First-principles data

Task: estimate the HSE06@PBE result for a neutral As antisite on the Sb site in cubic Al4Sb3As (space group P-43m) (32-atom cell).
Answer: calculated widest band gap in the vicinity of the Fermi level 1.442 eV and calculated E_LUMO − E_HOMO 1.442 eV

Task: estimate the DFT (LDA) result for a neutral S antisite on the Br site in demicheleite-(Br) (bismuth sulfide bromide) (space group Pnma) (24-atom cell).
Answer: calculated widest band gap in the vicinity of the Fermi level 1.339 eV and calculated E_LUMO − E_HOMO 0.146 eV
Experiment gives undoped BiSBr (SbSI type, Pnma) a band gap of 1.88 eV.

Task: estimate the WC result for monoclinic Ge3Si (space group Cm).
Answer: calculated widest band gap in the vicinity of the Fermi level 0.321 eV and calculated E_LUMO − E_HOMO 0.321 eV

Q: What does PBE0@PBE give for a neutral Si antisite on the Sn site (4-fold site) in tetragonal Sn2GeSiO8 (space group I-4) (24-atom cell)?
A: The calculated widest band gap in the vicinity of the Fermi level is 3.763 eV and the calculated E_LUMO − E_HOMO is 3.763 eV.

Q: What does SCC-DFTB (tight binding) give for tetragonal Si (silicon) (space group I41/amd) (under -0.8% of biaxial strain in the (001) plane)?
A: The calculated widest band gap in the vicinity of the Fermi level is 1.346 eV and the calculated E_LUMO − E_HOMO is 1.346 eV.
When unstrained Si (Fd-3m) is measured, the band gap is 1.11 eV (300 K).

Task: estimate the DFT (LDA) result for GaAl3O6 (space group Cm).
Answer: calculated widest band gap in the vicinity of the Fermi level 3.753 eV and calculated E_LUMO − E_HOMO 3.753 eV
In the lab, GaAl3O6 (alloy, R-3c) shows a band gap of 7.88 eV (film, XPS energy-loss onset).

Task: estimate the DFT-PBEsol result for neutral H at an interstitial site in tetragonal CaPbMo2O8 (space group I-4) (24-atom cell).
Answer: calculated widest band gap in the vicinity of the Fermi level 1.989 eV and calculated E_LUMO − E_HOMO 0.337 eV

Task: estimate the HSE03 result for a neutral O interstitial in Sc4InN5 (space group C2/m) (30-atom cell).
Answer: calculated widest band gap in the vicinity of the Fermi level 1.929 eV and calculated E_LUMO − E_HOMO 1.929 eV